Compound	Symmetry	System	Theory	Remark	Result	measured
InGaSbAs	P3m1	-	SevenNet-0 (machine-learned potential)	-	average volume per atom 29.8 A^3/atom	-
TiTaNb2Co4	Amm2	+1.6% uniaxial deformation along [001]	DFT (PBE)	-	density of states N(E) averaged over approximately E_F ± 0.2 eV 0.934 states/eV per atom	-
HfTiSi2	P21/m	-	DFT (PBEsol)	-	density of states N(E) averaged over approximately E_F ± 0.2 eV 0.285 states/eV per atom	-
Hg2SeTe	R3m	-	DFT (PBE)	-	cell parameter a 4.571 Å; cell length c 22.36 Å; ρ 7.484 g/cm³; average distance from each atom to its closest neighbor 2.752 Å	-
NaBaTiBiO6	F-43m	pressurized to 6 GPa	CHGNet 0.3.0 (machine-learned potential)	-	average volume per atom 13.2 A^3/atom	-
RuCo	R-3m	-	vdW-DF	not the ground state; doubtful: it includes the strain energy of another functional's geometry	formation energy per atom 0.25 eV/atom	-
SnGeO4	Cmmm	same cell size and shape as TiGeO4	DFT (PBEsol)	without LO-TO splitting	highest phonon wavenumber at q = 0 (without LO–TO splitting) 877 cm-1	-
Ge2SiN4	P2_1/m	+3% uniaxial deformation along [001]	DFT (PBE)	-	theoretical electronic band gap 2.49 eV	-
rock salt lead telluride	-	-	MACE-MPA-0 (machine-learned potential)	-	speed of sound (longitudinal, polycrystalline) 2.891 km s⁻¹; v_t (polycrystal) 1.610 km s⁻¹; Debye temperature derived from elastic moduli 162.6 K	longitudinal speed of sound = 2900 m/s (NaCl type), transverse speed of sound = 1600 m/s (NaCl type), Debye temperature = 125 K (cubic, single crystal)
Ni2InAl3	Fmm2	-	MACE-MPA-0 (machine-learned potential)	-	average volume per atom 15.1 A^3/atom	-
AuFeSe2	Amm2	-	SevenNet-0 (machine-learned potential)	without LO-TO splitting	highest phonon wavenumber at q = 0 (without LO–TO splitting) 297 cm-1	-
Hf2ZrCN2	P-3m1	-	DFT (PBEsol)	-	density of states N(E) averaged over approximately E_F ± 0.2 eV 0.272 states/eV per atom	-
Ge3Si3N8	C2	-	PET-OMAD-S (machine-learned potential)	without LO-TO splitting	highest phonon wavenumber at q = 0 (without LO–TO splitting) 907 cm-1	-
Pt3CoGeSi3	Pm	pressurized to 5 GPa	DFT (PBEsol)	-	density of states N(E) averaged over approximately E_F ± 0.2 eV 0.262 states/eV per atom	-
low quartz (silica)	-	-0.75% (11-20) biaxial strain	Tersoff (force field)	-	strain-induced change in total energy 0.544 meV per atom; average in-plane stress (tensile positive) -0.879 GPa	-
PdPtNi2	R-3m	-	r2SCAN+rVV10	-	density of states N(E) averaged over approximately E_F ± 0.2 eV 0.584 states/eV per atom; Fermi-surface average of v_F 5.046 10⁵ m/s; degree of spin polarisation around E_F -46.35 %; largest local magnetic moment (spin contribution) 0.996 μB	-
TaNb3CN3	Pmm2	-1% uniaxial deformation along [001]	DFT (PBEsol)	-	density of states N(E) averaged over approximately E_F ± 0.2 eV 0.365 states/eV per atom; strain-induced change in total energy 1.590 meV per atom; uniaxial tensile stress (negative in compression) -4.861 GPa	-
2H-CuAlO2	P63/mmc	+2.4% biaxial strain in the (0001) plane, other dimensions held	DFT (PBEsol)	-	frequency of the lowest Γ-point optical mode (negative values denote imaginary frequencies) 74.36 cm-1; direction-averaged optical dielectric constant 5.509	unstrained CuAlO2 (R-3m): electronic permittivity = 3.6 (single crystal, along c, refractive index from interference fringes)
In3GaSe2S2	P3m1	-	PBE+D3	doubtful: it includes the strain energy of another functional's geometry	formation energy per atom -0.57 eV/atom	-
InSbSeTe2	R3m	-	PBE+D3(BJ)	-	formation energy per atom -0.25 eV/atom	-
HfO2 (hafnia)	Pbcn	-	DFT (PBEsol)	-	formation energy per atom -3.65 eV/atom	HfO2 (phase not stated): formation enthalpy = -1120 kJ/mol (298 K)
VP2O7	P2_1	-2.4% (100) biaxial strain	DFT (PBE)	-	largest local magnetic moment (spin contribution) 0.780 μB; strain-induced change in total energy 7.822 meV per atom; average in-plane stress (tensile positive) -3.992 GPa	-
defect chalcopyrite HgGa2Se4	I-4	-3% biaxial strain in the (110) plane, other dimensions held	WC	-	hole effective mass (harmonic mean over directions) 0.227 m_0	-
Hf2Ti3N5	I4/mmm	-	DFT (PBE)	-	density of states N(E) averaged over approximately E_F ± 0.2 eV 0.389 states/eV per atom	-